With GLLB-SC, we obtain for MoSSeTe₂W (space group P3m1) (uniaxial [11-20] strain of +1.6%) a theoretical minimum direct band gap of 0.926 eV.

Calculations on IGZO (InGaZnO₄) (space group R3m) (uniaxial [0001] strain of +3%) with PBE+D3 yield a theoretical minimum direct band gap of 1.153 eV. Experimentally, unstrained InGaZnO4 (R-3m) has a band gap of 3.27 eV (powder, optical gap).